Computed values

- F6 Hg2 Ni2 O1 in Fd-3m: PBE+U heat of formation -1.9 eV per atom
- C1 Mo1 W1 in Pnc2, +1% [100] uniaxial strain: PBEsol theoretical band-gap energy 0.0 eV
- Al8 Cu4 Th1 in I4/mmm: AM05 density of states N(E) averaged over approximately EF ± 0.4 eV 0.394 states/eV per atom
- Cd2 Hg1 S6 Zn3 in P3m1, in the Cd2HgZn3Se6 lattice: HSE06@PBE theoretical smallest valence-to-conduction band gap at the same k-point 1.459 eV
- Ba2 Nd1 O6 Sb1 in R-3: PBEsol largest atomic spin magnetic moment 2.820 μ_B
- Ga1 In1 Se2, 2D sheet, +2% uniaxial strain along the shortest lattice vector: revPBE (remark: doubtful) ionisation energy 5.8 eV
- Ag1 Au4 Cu1 Sn6 in P3m1: PBEsol cell parameter a 4.298 Å, unit-cell parameter c 16.32 Å, crystallographic density Dx 10.63 g/cm3, average nearest-neighbor distance 2.744 Å, shortest bond length from Au to its first coordination sphere 2.577 Å, first-shell Au bond distance (max.) 2.856 Å
- In1 N4 Sc3 in P-6m2: GW (G0W0@PBE) theoretical smallest valence-to-conduction band gap at the same k-point 1.992 eV
- titanium mononitride: PBE density of states N(E) averaged over approximately EF ± 0.2 eV 0.423 states/eV per atom, mean Fermi velocity ⟨vF⟩ 7.068 10⁵ m/s, modulus of rigidity (Hill average) 183.1 GPa, polycrystalline Young's modulus (Hill) 451.1 GPa, elastic stiffness c11 581.1 GPa, elastic stiffness c12 130.4 GPa; vs experiment: shear modulus = 176.2 GPa, Young's modulus = 450 GPa (298 K), C11 = 625 GPa (cubic), C12 = 171 GPa (cubic)
- HfCoNiSi2 in I-4m2: PBEsol volume 13 Å^3/atom
- Fe4 Sn1 W2 Zn1 in R-3m, non-spin-polarized: PBE cell parameter a 4.177 Å, unit-cell parameter c 21.10 Å, crystallographic density Dx 12.12 g/cm3, average nearest-neighbor distance 2.507 Å
- Ge4 S1 Se7, 2D sheet: PBE average nearest-neighbor distance 2.542 Å, height difference Δz between the highest and lowest atoms 3.090 Å, cell parameter a 3.584 Å, unit-cell parameter b 12.55 Å, ⟨d⟩ from the Ge site to its 6 NNs 2.567 Å
- Al1 Ga1 In2 N4 in I-4, biaxial ε∥ = -1.5%, (001) plane: PBEsol (remark: doubtful) average electronic part of the relative permittivity 6.750, isotropically averaged refractive index n(λ → ∞) 2.598
- Ba1 Cu1 Mn1 O5 Y1 in P4mm: CHGNet 0.3.0 (machine-learned potential) volume 13 Å^3/atom
- monoclinic HfO2 in P21/c: SevenNet-l3i5 (machine-learned potential) volume 12 Å^3/atom; vs experiment: volume = 11.53 Å³/atom (diffraction)
- Ag1 Cu2 Pd3 Sn2 in Pm: MACE-MPA-0 (machine-learned potential) bulk modulus K 104 GPa